Simulation summary

Q: What does PBE give for L12 trinickel silicide?
A: The formation energy per atom is -0.5 eV per atom.
Experiment gives it a formation enthalpy of -149 kJ/mol (298 K).

Q: What does LDA give for Mg3NF3 [Pm-3m, No. 221] ((111)-plane biaxial strain: +1.2%)?
A: The strain energy is 2.353 meV atom⁻¹ and the average in-plane normal stress (+ tensile, − compressive) is 3.209 GPa.

Q: What does PBEsol give for NbAlN2 [P3m1, No. 156] (same cell size and shape as WAlN2)?
A: The theoretical E_gap is 0.0 eV.

Task: estimate the PBEsol result for AlCu [R-3m, No. 166].
Answer: θ_D from the mean sound velocity 400.2 K

Q: What does PBEsol give for TaNbAl2 [Fm-3m, No. 225]?
A: The mean density of states in a window of roughly ±0.2 eV centred on E_F is 1.027 states/eV per atom, the mean Fermi speed is 4.081 10⁵ m/s, the intraband plasma frequency ω_p (isotropic average) is 5.941 eV and the orientation-averaged ρλ product is 7.011 10⁻¹⁶ Ω m².

Q: What does PBE give for NiRhAl2 [P4/mmm, No. 123]?
A: The average volume per atom is 13 Å³/atom.

Task: estimate the PW91 result for ZrTaSi2 [P4/mmm, No. 123].
Answer: formation energy per atom -0.4 eV per atom

Task: estimate the PBE+D3(BJ) result for B2PSb [R3m, No. 160] (-3% axial strain in the [0001] direction).
Answer: harmonic mean of the directional hole effective masses 0.258 m_0

Task: estimate the PBEsol on HSE06 bands with spin–orbit coupling result for ScAl2N3 [P3m1, No. 156].
Answer: mean mobility of electrons over crystal directions at room temperature 62.91 cm2/V·s, μ_n (⊥ c, T = 300 K) 50.65 cm2/V·s, electron mobility along the c axis at room temperature 87.44 cm2/V·s, orientation-averaged mobility of holes at room temperature 13.79 cm2/V·s, μ_h in the basal plane at room temperature 10.38 cm2/V·s and μ_h (∥ c, 300 K) 20.62 cm2/V·s

Task: estimate the PBE result for fluorite-type PtGa2 [Fm-3m, No. 225].
Answer: average volume per atom 18 Å³/atom
Experimentally, it has a volume of 17.21 Å³/atom (diffraction).

Task: estimate the mBJ result for Na2LiSb [P63mc, No. 186].
Answer: harmonic mean of the directional hole effective masses 0.551 m_0

Task: estimate the SevenNet-0 (machine-learned potential) result for CrB-type NbB [Cmcm] (+1% uniaxial strain along [010]).
Answer: strain energy 0.814 meV atom⁻¹ and uniaxial stress σ (positive in tension) 2.258 GPa

Task: estimate the RPBE result for IrCu [P-6m2, No. 187] (remark: without LO-TO splitting).
Answer: highest phonon wavenumber at q = 0 (without LO–TO splitting) 229 cm-1

Q: What does PBEsol give for wurtzite InN [P63mc] (+1.5% biaxial strain in the (0001) plane)?
A: The strain component in the direction normal to (0001) is -1.222 %.

Q: What does HSE06@PBE give for rock-salt strontium selenide [Fm-3m, No. 225] ((001)-plane biaxial strain: +3%)?
A: The theoretical E_gap is 3.1 eV.
In experiments on unstrained SrSe (NaCl type, Fm-3m), the band gap is 3.81 eV (single crystal, 2 K, indirect, X conduction band to Γ valence band).

Task: estimate the rSCAN result for B2AsBi [P-4m2, No. 115].
Answer: formation energy per atom 0.5 eV per atom